Calculated properties

W5MoN6 (P-62m) by PET-OMat-S (machine-learned potential) → lowest zone-center optical phonon frequency (negative if imaginary) 75.12 cm^-1
In3GaAlN5 (R3m), +3% biaxial strain in the (10-10) plane by DFT-PBEsol (remark: without LO-TO splitting) → ω_max(Γ) 710 cm^-1
Zn8SeTe7 (P3m1), -3% biaxial strain in (10-10), no Poisson relaxation by DFT-PBEsol → lowest zone-center optical phonon frequency (negative if imaginary) 19.04 cm^-1
Mg2CdZnS4 (Amm2) by DFT-r2SCAN → crystallographic density Dx 3.267 g/cm³, average nearest-neighbor distance 2.404 Å, lattice parameter along the a axis 3.992 Å, unit-cell parameter b 8.023 Å, c-axis lattice parameter 11.26 Å, mean S-site bond distance (CN = 4) 2.447 Å
CdHgO2 (P4/mmm) by DFT-HSE06 → atomic volume 13.7 Å^3/atom; vs observed: CdHgO2 (C2/m): volume 15.04 Å³/atom (diffraction)
TiCrNiAl (F-43m), +2.4% strain along the [001] axis, no transverse cell relaxation by WC → N(E) within ~0.2 eV of EF 1.855 states/eV per atom, average vF 1.443 10⁵ m/s, spin polarisation in the vicinity of the Fermi level -54.88 %, highest spin moment of any atom 1.876 μB
Sr2PtH4 (I4/mmm) by DFT-PBEsol → incompressibility 48 GPa
Y3PdGa2 (P4/mmm) by PET-OMat-S (machine-learned potential) → atomic volume 22.6 Å^3/atom
AgAuInAlS2Se2 (C2) by r2SCANh (remark: doubtful: the cell and its end members may not have kept one structure) → energy relative to the composition-weighted average of Au2InAlS2Se2 and Ag2InAlS2Se2 in their C2 forms 10.22 meV/atom
LaIr5Al2 (I4/mmm) by PET-OMat-S (machine-learned potential) → formation energy -0.53 eV/atom
NaCl, +2.4% biaxial strain in (110), no Poisson relaxation by QSGW → calculated Eg^dir 9.189 eV; vs observed: unstrained NaCl (rock-salt, Fm-3m): band gap 8.5 eV (approximate)
Fe2CoGe (P4/mmm), -1% isotropic strain within the (100) plane by DFT-r2SCAN → magnetization M 1.82 Bohr magnetons per atom; vs observed: unstrained Fe2CoGe (F-43m): saturation moment per atom 1.25 μB (polycrystal, 5 K, SQUID magnetometry at 5 T)
Sr2FeAuP2 (P-6m2) by PET-OMat-S (machine-learned potential) (remark: not the ground state) → lowest zone-center optical phonon frequency (negative if imaginary) 67.33 cm^-1
LiYSSe (R3m) by DFT-PBEsol → formation energy -1.81 eV/atom
MgZrNi2 (Fm-3m), shear strain of +0.75% between the [001] and [110] directions by vdW-DF2 → N(E) within ~0.2 eV of EF 0.743 states/eV per atom, average vF 4.398 10⁵ m/s, strain-induced change in total energy 0.184 meV/atom, shear stress component 0.456 GPa
Zr2NiSb (Amm2) by OFR2 → N(E) within ~0.2 eV of EF 0.998 states/eV per atom, average vF 2.153 10⁵ m/s
CaC2N2Se2 (C2/c), +1.2% uniaxial strain along [010] by DFT-r2SCAN (remark: without LO-TO splitting) → ω_max(Γ) 2073 cm^-1
SrPtO3 (P6_3mc) by LMBJ (remark: doubtful) → me* 5.28 m_0
TaTi2C2N (P3m1) by DFT (LDA) → formation energy -1.21 eV/atom
MgPdF6 (Fm-3m) by DFT-PBEsol (remark: without LO-TO splitting) → ω_max(Γ) 654 cm^-1
Hf2ZrVN4 (Pmmm) by MACE-MPA-0 (machine-learned potential) → atomic volume 11.2 Å^3/atom
Zr2VAl3 (R-3m), +1.2% uniaxial strain along [0001] by PET-OMat-S (machine-learned potential) → atomic volume 17.9 Å^3/atom
PtNi (R-3m), in the CuNi lattice by PBEsol+SOC → N(E) within ~0.2 eV of EF 1.325 states/eV per atom, highest spin moment of any atom 0.566 μB, maximum on-site orbital magnetic moment (absolute value) 0.027 μB; vs observed: unstrained Ni0.5Pt0.5 (alloy, Fm-3m): ordered moment 0.28 μB (for Ni, magnetic diffuse neutron scattering)
Co4Al3Si (P4/mmm) by MACE-MPA-0 (machine-learned potential) → arithmetic mean of the Voigt and Reuss shear moduli 108.1 GPa, Hill-averaged Young's modulus 275.1 GPa, C11 307.5 GPa, C12 154.4 GPa, C13 150.8 GPa, C33 291.3 GPa